First-principles data

formula	symmetry	system	measured	functional	calculated E_g^dir [eV]
rutile GeO2	P42/mnm	started as rutile	band gap 4.68 eV (rutile, 10 K, optical absorption)	GGA-PBEsol	1.576